Crystal & Space group & experimental value & Functional & V/N [Å³/atom] \\
\hline
tetragonal zirconium silicon selenide & P4/nmm, tetragonal & volume 18.30 Å³/atom (diffraction) & PET-OMAD-S (machine-learned potential) & 18.0 \\
monoclinic ordered Hf$_{0.5}$Zr$_{0.5}$O$_{2}$ & P2$_{1}$/c, monoclinic & - & SevenNet-0 (machine-learned potential) & 13.0 \\
monoclinic titanium orthosilicate & P2, monoclinic & - & DFT-PBEsol & 15.9 \\
tetragonal tantalum vanadium nitride TaVN & P4/nmm, tetragonal & - & PET-OMat-S (machine-learned potential) & 11.8 \\
rhombohedral C1 Ge1 Si6 & R3, rhombohedral & - & DFT-PBE & 16.4 \\
trigonal calcium magnesium telluride CaMgTe$_{2}$ & P3m1, trigonal & - & DFT-PBEsol & 38.0 \\
Nb2AsP & Imm2 & - & DFT-PBE & 16.8 \\
rhombohedral B1 Ga1 N1 Sb1 & R3m, rhombohedral & - & DFT-PBEsol & 15.0 \\
monoclinic Al3 As2 Bi1 Ga3 Sb3 & Cm, monoclinic & - & DFT-PBE & 28.2 \\
MoP & P-6m2 & volume 14.35 Å³/atom (diffraction) & DFT-PBEsol & 14.2 \\
TiCo2Al2 & I4mm & - & MACE-MPA-0 (machine-learned potential) & 13.0 \\
zinc blende tin monocarbide & - & - & DFT-r2SCAN & 16.1 \\
tetragonal ordered Pt$_{2}$Si$_{0.5}$Ge$_{0.5}$ & I4$_{1}$/amd, tetragonal & - & DFT-PBEsol & 15.8 \\
MoFeB & P-62m & - & DFT-PBEsol & 10.2 \\
β-nickel monoaluminide & - & volume 11.96 Å³/atom (diffraction) & DFT-PBEsol & 11.7 \\
Al2O3 & R3m & Al2O3 (R-3c): volume 8.49 Å³/atom (298 K, diffraction) & DFT-PBEsol & 9.1 \\